DFT results

Compound & Symmetry & System & expt. & Theory & Remark & Result \\
\hline
rhombohedral RuW2N3 & R32 & - & - & r2SCAN meta-GGA & - & density of states N(E) averaged over approximately E_F ± 0.4 eV 0.493 states/eV per atom \\
orthorhombic La2S2Te & Immm & - & - & GGA-PBEsol & - & polycrystalline shear modulus in the Voigt-Reuss-Hill approximation 13.35 GPa; isotropic Young's modulus in the Voigt–Reuss–Hill (VRH) scheme 36.61 GPa; VRH Poisson's ratio 0.371; longitudinal sound speed in the polycrystalline material 3.813 km/s; shear sound speed (polycrystalline) 1.725 km/s \\
trigonal CsKHgF6 & P3m1 & - & - & r²SCAN+rVV10 & doubtful: it includes the strain energy of another functional's geometry & formation enthalpy -1.98 eV per atom \\
tetragonal Mg2LaAgF8 & I4/mmm & - & - & TASK & - & electron band mass 0.75 m₀ \\
epsilon-Ag3Sn & Pmmn & -0.75% axial strain in the [010] direction & unstrained Ag3Sn (Pmmn): volume = 18.49 Å³/atom (diffraction) & HSE06 hybrid DFT & - & volume per atom 19.0 Å3/atom \\
rhombohedral ScZnAlO4 & R3m & +2.4% axial strain in the [0001] direction & - & GGA-PBEsol & - & volume per atom 10.9 Å3/atom \\
orthorhombic KNa2ZnH5 & Immm & (001) biaxial strain, ε = -1% & - & PBEsol+D3 & - & volume per atom 12.0 Å3/atom \\
T′-La2CuO4 & I4/mmm & (110) biaxial strain, ε = +1% & unstrained La2CuO4 (Cmce): density = 7.03 g/cm³ (single crystal, annealed in N2); unstrained La2CuO4 (K2NiF4 type, I4/mmm): a = 3.77, c = 13.25 Å & r2SCAN meta-GGA & - & a 4.001 Å; lattice constant c 12.75 Å; ρ 6.596 g/cm³; average nearest-neighbour interatomic distance 2.218 Å; shortest center-to-vertex distance in the Cu coordination polyhedron 2.001 Å; distance from copper to the furthest atom in its first coordination sphere 2.001 Å \\
tetragonal ZrNi6Al & P4/mmm & (110) biaxial strain, ε = +3% & - & HSE06 hybrid DFT & - & computed E_g 0.00 eV \\
rhombohedral ZnHfN2 & R-3m & - & - & PET-MAD-S 1.6 (machine-learned potential) & - & polycrystalline shear modulus in the Voigt-Reuss-Hill approximation 89.95 GPa; isotropic Young's modulus in the Voigt–Reuss–Hill (VRH) scheme 235.8 GPa; elastic tensor component C11 447.3 GPa; elastic tensor component C12 130.2 GPa; elastic tensor component C13 98.67 GPa; elastic tensor component C33 340.4 GPa \\
LiCaScF6 & P-6 & - & - & r2SCAN meta-GGA & - & volume per atom 10.7 Å3/atom \\
tetragonal MgNb2Ni3 & P4/mmm & (001) biaxial strain, ε = -0.8% & - & HSEsol & - & density of states N(E) averaged over approximately E_F ± 0.2 eV 0.416 states/eV per atom; strain-induced change in total energy 1.497 meV atom⁻¹; ⟨σ_∥⟩ (tension positive) -2.470 GPa \\
cubic TiOs2Sn & Fm-3m & - & - & HSE06 hybrid DFT & - & VRH Poisson's ratio 0.266; longitudinal sound speed in the polycrystalline material 5.601 km/s; shear sound speed (polycrystalline) 3.162 km/s; Θ_D (elastic) 421.1 K \\
Mg2SiO4 & P-3m1 & -2.4% uniaxial strain along [1-100] & - & GGA-PBEsol & - & strain-induced change in total energy 2.773 meV atom⁻¹; uniaxial tensile stress (negative in compression) -3.636 GPa \\
tetragonal Al2CS & P-4m2 & shear strain of +2.25% between the [001] and [110] directions & - & MS2 & - & computed minimum direct band gap 1.616 eV \\
α-FeSi2 & - & +2% axial strain in the [001] direction & unstrained FeSi2 (orthorhombic β, Cmce): band gap = 0.85 eV (298 K, direct) & r2SCAN meta-GGA & - & computed E_g 0.00 eV \\
orthorhombic VWRhPt & Pmmm & - & - & PET-OMat-S (machine-learned potential) & without LO-TO splitting & highest Γ-point phonon frequency 228 cm⁻¹ \\
γ-H4NBr & P4/nmm & +1.5% axial strain in the [100] direction & unstrained H4NBr (P4/nmm): volume = 11.70 Å³/atom (diffraction) & PET-OMAD-S+D3(BJ) (machine-learned potential) & - & volume per atom 10.3 Å3/atom \\
CsKRb2Na4Te4 & I4mm & - & - & HSE06 hybrid DFT & - & computed E_g 2.76 eV \\
In2Al3P4Sb & R3m & - & - & GGA-PBEsol & - & elastic tensor component C13 38.67 GPa; elastic tensor component C33 135.5 GPa; elastic tensor component C44 31.02 GPa; VRH Poisson's ratio 0.282; empirical-model Hv 5.384 GPa; longitudinal sound speed in the polycrystalline material 5.522 km/s \\
orthorhombic Rb2CuAuC4 & Pmmm & - & - & r2SCAN meta-GGA & - & volume per atom 25.8 Å3/atom \\
tetragonal KLiAgVTe4 & I-4 & - & - & r2SCAN meta-GGA & doubtful: the gap is so narrow that the bands may be crossed or inverted & computed minimum direct band gap 0.035 eV \\
orthorhombic LaTaO4 & - & - & - & r²SCAN+D3(BJ) & doubtful: it includes the strain energy of another functional's geometry & formation enthalpy -3.54 eV per atom \\
tetragonal BeCdO2 & I-42d & - & - & GGA-PBEsol & - & volume per atom 10.4 Å3/atom \\